First-principles data

compound & space group & system & theory & result & experiment \\
\hline
Fe$_{4}$Co$_{3}$Ni & Pmm2, orthorhombic & under biaxial strain of +1% in the (010) plane & DFT (PBE) & magnetization M 1.95 μB per atom & - \\
AgAuSn$_{8}$ & C222, orthorhombic & - & r2SCAN meta-GGA & ρ$_{calc}$ 8.127 g/cm^3; avg. NN distance r$_{NN}$ 2.898 Å; length of lattice vector a 6.479 Å; length of lattice vector b 12.15 Å; unit-cell edge length c 6.512 Å; average of the 8 shortest interatomic distances from the Ag site 2.910 Å & - \\
PtPdNi$_{2}$ & R3m, rhombohedral & keeping the FePdNi$_{2}$ lattice & DFT-LDA & magnetization M 0.43 μB per atom & - \\
ZrO$_{2}$ & Pca2$_{1}$, orthorhombic & - & DFT (PBE) & atomic volume 11.6 Å³/atom & volume 11.28 Å³/atom (diffraction) \\
W$_{3}$Ta & P2/m, monoclinic & - & PET-MAD-S 1.6 (machine-learned potential) & lowest Γ-point phonon frequency excluding acoustic modes (imaginary reported as negative) 133.2 cm^-1 & - \\
TiPtS$_{4}$ & P2/m, monoclinic & - & PBE+D3(BJ) & calculated minimum direct band gap 0.354 eV & - \\
ordered Na$_{0.25}$Rb$_{0.75}$H & Pmmm, orthorhombic & +1% uniaxial strain parallel to [010] & CHGNet 0.3.0 (machine-learned potential) & strain energy per atom 0.197 meV per atom; uniaxial stress σ (positive in tension) 0.250 GPa & - \\
HfTa$_{2}$TiSi$_{4}$ & Pmmm, orthorhombic & - & PET-OMat-S (machine-learned potential) & bulk modulus B 152 GPa & - \\
TiHf$_{2}$NbO$_{8}$ & Cmm2, orthorhombic & - & HSE06 hybrid DFT & magnetization M 0.08 μB per atom & - \\
FePt$_{3}$Ni$_{2}$ & P2/m, monoclinic & under biaxial strain of +1.6% in the (001) plane & DFT (PBEsol) & average DOS within approximately ±0.4 eV of the Fermi level 1.238 states/eV per atom; spin polarization P close to the Fermi level -33.58 %; highest spin magnetic moment among all atomic sites 2.941 μ_B; strain energy per atom 8.890 meV per atom; average in-plane stress (tensile positive) 6.767 GPa & - \\
ordered CoGe$_{0.25}$Si$_{0.75}$ & R3, rhombohedral & under biaxial strain of -1% in the (10-10) plane & DFT (PBEsol) & strain energy per atom 2.931 meV per atom; average in-plane stress (tensile positive) -4.339 GPa & - \\
CuFeC2O6 & R-3 & -2.25% biaxial strain in the (0001) plane & PBE+D2 & magnetization M 0.50 μB per atom & - \\
tetragonal SrTiO$_{3}$ & - & - & r2SCAN meta-GGA & atomic volume 12.0 Å³/atom & volume 11.84 Å³/atom (diffraction) \\
Be$_{3}$CdS$_{3}$Se & R3m, rhombohedral & - & PET-OMat-S (machine-learned potential) & lowest Γ-point phonon frequency excluding acoustic modes (imaginary reported as negative) 46.82 cm^-1 & - \\
B2 NiAl & Pm-3m, cubic & - & DFT (PBEsol) & atomic volume 11.7 Å³/atom & volume 11.96 Å³/atom (diffraction) \\
KFe$_{2}$As$_{2}$ & I4/mmm, tetragonal & +1% uniaxial strain parallel to [100] & DFT (PBEsol) & unit-cell edge length c 13.79 Å; ρ$_{calc}$ 5.286 g/cm^3; avg. NN distance r$_{NN}$ 2.511 Å; shortest center-to-vertex distance in the K coordination polyhedron 3.337 Å; distance from potassium to the furthest atom in its first coordination sphere 3.929 Å; mean transverse normal strain -0.397 % & unstrained KFe2As2 (ThCr2Si2-type tetragonal (122-type), I4/mmm): a = 3.841, c = 13.837 Å (powder) \\